With HSE06+D3(BJ), we obtain for orthorhombic Na4SeSO8 in F222 a calculated smallest valence-to-conduction band gap at the same k-point of 5.954 eV. Calculations on tetragonal PbSn4Se5 in I4/mmm ((001) biaxial strain, ε = +1.6%) with optB88-vdW yield a strain energy of 5.715 meV atom⁻¹ and an average in-plane stress (σxx + σyy)/2 (tensile > 0) of 1.899 GPa. With SevenNet-l3i5 (machine-learned potential), we obtain for trigonal lithium metaborate (LiBO2) in P3m1 a volume per atom of 7.6 A^3/atom. Experiment gives LiBO2 (P21/c) a volume of 9.26 Å³/atom (diffraction). Calculations on trigonal Cd3Be3SSe5 in P3m1 ((0001) biaxial strain, ε = -1.5%) with PBE yield a CBM effective mass of 0.15 m_0. With PBEsol, we obtain for SrZrSi2 in Amm2 a volume per atom of 21.9 A^3/atom. With EAM (force field), we obtain for Fe6PtNi in P4/mmm (-0.5% uniaxial strain along [100]) a volume per atom of 11.5 A^3/atom. With PBE+D3, we obtain for tetragonal SnCuO2 in P4mm a volume per atom of 15.9 A^3/atom. Calculations on rhombohedral W3CP2 in R32 with r2SCAN yield a wavenumber of the lowest-lying optical phonon at the Brillouin zone centre (negative if imaginary) of 129.3 cm⁻¹. With revTPSS, we obtain for rock-salt InN in Fm-3m a polycrystalline P-wave velocity of 6.153 km s⁻¹, a transverse acoustic velocity vT in polycrystalline form of 3.529 km s⁻¹ and an elastic Debye temperature θD of 499.1 K. As measured, InN (P63mc) has a Debye temperature of 660 K (calorimetric, fit over narrow temperature range, heat capacity Debye fit). Calculations on orthorhombic ordered Hf0.75Zr0.25O2 in Pmm2 with PBE yield a volume per atom of 11.4 A^3/atom. With PBE, we obtain for Al3NPAs in P3m1 a ΔHf of -0.50 eV per atom. Calculations on orthorhombic ordered InP0.4Sb0.6 in Imm2 with PBEsol yield a volume per atom of 30.6 A^3/atom. With WC, we obtain for cubic Pt3Au in Pm-3m a calculated band-gap energy of 0.00 eV. Calculations on hexagonal Na2NCl in P-6m2 with r2SCAN yield a ΔHf of -1.01 eV per atom. With PBE, we obtain for hexagonal AgLi2CuS2 in P-6m2 (remark: doubtful: the gap is so narrow that the bands may be crossed or inverted) a calculated band-gap energy of 0.14 eV. Calculations on trigonal ordered GaP0.5As0.5 in P3m1 (shear strain of +4.5% between the [11-20] and [1-100] directions) with PBEsol yield a mean NN distance of 2.375 Å, a shortest Ga–X distance (X in the first shell) of 2.365 Å and a distance from gallium to the furthest atom in its first coordination sphere of 2.454 Å.